SrY2Si3O10 (P-1): calculated and measured properties

Volume. Measurements give 12.83 Å³/atom (diffraction). Calculations give 12.87 Å³/atom with r2SCAN and 12.69 Å³/atom with r2SCAN+rVV10.